Li3AlN2 (Ia-3): theory against experiment

Volume: calculated: r2SCAN 8.72 Å³/atom; r²SCAN+rVV10 8.68 Å³/atom | expt.: 8.87 Å³/atom (diffraction)
Density: calculated: r²SCAN+rVV10 2.42 g/cm³; r2SCAN 2.41 g/cm³ | expt.: 2.33 g/cm³ (antifluorite type)
Band gap: calculated: r²SCAN+rVV10 3.53 eV; r2SCAN 3.57 eV; HSE06 4.15 eV | expt.: 4.4 eV (cubic)
Formation energy: calculated: r²SCAN+rVV10 -1.025 eV/atom; r2SCAN -0.995 eV/atom | expt.: -568 kJ/mol, or -0.981 eV/atom (formation enthalpy, 298 K, calorimetry); -567.8 kJ/mol, or -0.9808 eV/atom (formation enthalpy, high-temperature oxide melt drop solution calorimetry)